{"formula": "Cu2TiTe3", "sg": "P21/m", "xc": "rVV10", "bulk modulus [GPa]": 30}
{"formula": "MoPb₃O₆", "sg": "C2/m, No. 12", "xc": "EV93", "hole mass (harmonic mean over directions) [m_e]": 0.617, "median energy of the optical transitions [eV]": 4.551}
{"formula": "CrO", "sg": "P4₂/mmc, No. 131", "case": "-2.4% (001) biaxial strain", "xc": "PBEsol", "remark": "doubtful", "hole mass (harmonic mean over directions) [m_e]": 3.702}
{"formula": "Zn₂SSe", "sg": "Cm, No. 8", "xc": "r2SCAN", "density [g/cm³]": 4.753, "mean distance to the nearest neighbour [Å]": 2.372}
{"formula": "YRhZn4", "sg": "F-43m", "xc": "MACE-MPA-0 (machine-learned potential)", "shear modulus (Hill average) [GPa]": 65.54, "Young's modulus (Hill average) [GPa]": 168.4, "elastic constant C11 [GPa]": 204.5, "elastic constant C12 [GPa]": 93.29, "elastic constant C44 [GPa]": 73.17, "Poisson's ratio (Hill average)": 0.285}
{"formula": "chalcopyrite GaAgS₂", "case": "-1.6% (100) biaxial strain", "xc": "PBEsol", "computed smallest direct gap [eV]": 0.995, "observed": "unstrained GaAgS2 (I-42d): band gap 2.7 eV (77 K, photoluminescence excitation)"}
{"formula": "GaAl₂S₃", "sg": "C2/m, No. 12", "xc": "rev-vdW-DF2", "volume [Å³/atom]": 22.0}
{"formula": "PdErAs₂", "sg": "P4/nmm, No. 129", "xc": "HISS", "remark": "not the ground state", "density of states within about 0.2 eV of the Fermi level [states/eV per atom]": 0.931, "spin polarisation near the Fermi level [%]": -50.96, "largest spin moment on one atom [μB]": 2.453}
{"formula": "LaFe2Ga", "sg": "P63/mmc", "xc": "HSE06", "volume [Å³/atom]": 20.7}
{"formula": "Ir₄FeRu", "sg": "Pmmm, No. 47", "xc": "optB88-vdW", "density of states within about 0.2 eV of the Fermi level [states/eV per atom]": 1.025, "spin polarisation near the Fermi level [%]": -1.20, "largest spin moment on one atom [μB]": 2.187}
{"formula": "BiAgBa", "sg": "P6₃/mmc, No. 194", "xc": "PBEsol", "formation energy [eV/atom]": -0.68}
{"formula": "β-As₂Te₃", "xc": "r²SCAN+D3(BJ)", "computed smallest direct gap [eV]": 0.275, "observed": "As2Te3 (monoclinic, C2/m): band gap 1.0 eV (0 K)"}
{"formula": "Cm₃CdO₄", "sg": "R3̄m, No. 166", "xc": "LDA (VWN)", "net magnetic moment [μB/atom]": 0.00}
{"formula": "C14H20CuF12N2O2", "sg": "P2/c", "xc": "r²SCAN+D3(BJ)-ATM", "volume [Å³/atom]": 9.7, "observed": "volume 10.31 Å³/atom (295 K, diffraction)"}
{"formula": "Mo₂Se", "sg": "P3̄m1, No. 164", "case": "keeping the Bi₂Se lattice", "xc": "r²SCAN+rVV10", "mean distance to the nearest neighbour [Å]": 2.529, "mean distance from the Mo site to its first shell of neighbours [Å]": 2.665}
{"formula": "W₂ZrNbC₄", "sg": "P2/m, No. 10", "xc": "HISS", "volume [Å³/atom]": 10.8}
{"formula": "C₅H₁₀N₂Te₂", "sg": "C2/c, No. 15", "xc": "rVV10", "volume [Å³/atom]": 10.8}
{"formula": "ReSnS₄", "sg": "C2/m, No. 12", "xc": "rSCAN", "net magnetic moment [μB/atom]": 0.44}
{"formula": "Cd2Zn4Se3Te3", "sg": "P3m1", "xc": "MS-B86bl", "mean electron effective mass [m_e]": 0.08}
{"formula": "Mo₆WNb", "sg": "P4/mmm, No. 123", "xc": "HSE06", "remark": "doubtful: it includes the strain energy of another functional's geometry", "formation energy [eV/atom]": -0.06}
{"formula": "ZrGeSiN4", "sg": "Imma", "xc": "MACE-MPA-0 (machine-learned potential)", "formation energy [eV/atom]": -0.57}
{"formula": "Sc4CSeS2", "sg": "Cmme", "xc": "PBEsol", "volume [Å³/atom]": 16.7}
{"formula": "Ta3Mn8Zn", "sg": "P3m1", "xc": "MACE-MPA-0 (machine-learned potential)", "formation energy [eV/atom]": -0.20}
{"formula": "Cu₃N", "sg": "Pm3̄m, No. 221", "case": "shear strain of +1.8% between the [001] and [110] directions", "xc": "LDA", "energy relative to the unstrained cell [meV/atom]": 0.235, "shear stress [GPa]": 0.337}
{"formula": "CuAgNi₄", "sg": "Amm2, No. 38", "xc": "r2SCAN", "net magnetic moment [μB/atom]": 0.40}
{"formula": "Sn₄HfS₄Se₆", "sg": "P3m1, No. 156", "case": "+1% (0001) biaxial strain", "xc": "rev-vdW-DF2", "median energy of the optical transitions [eV]": 3.661, "energy relative to the unstrained cell [meV/atom]": 1.866, "mean in-plane stress, positive in tension [GPa]": 1.226}
{"formula": "HfNb2WC4", "sg": "R3m", "xc": "r2SCAN", "volume [Å³/atom]": 11.3}
{"formula": "PdGe₄", "sg": "P3₁21, No. 152", "xc": "PBEsol", "computed band gap [eV]": 0.00}
{"formula": "delafossite AgInO2", "sg": "R-3m", "xc": "LDA", "elastic constant C33 [GPa]": 354.1, "elastic constant C44 [GPa]": 7.16, "Poisson's ratio (Hill average)": 0.402}
{"formula": "Si₇Ge₂Sn₅", "sg": "R3m, No. 160", "xc": "GFN1-xTB (tight binding)", "volume [Å³/atom]": 25.9}
{"formula": "CaAg2SnS4", "sg": "I-42m", "xc": "mBJ", "hole mass (harmonic mean over directions) [m_e]": 0.886}
{"formula": "Zr4Ta4SiGe3", "sg": "Pm", "xc": "vdW-DF2", "density of states within about 0.4 eV of the Fermi level [states/eV per atom]": 0.558}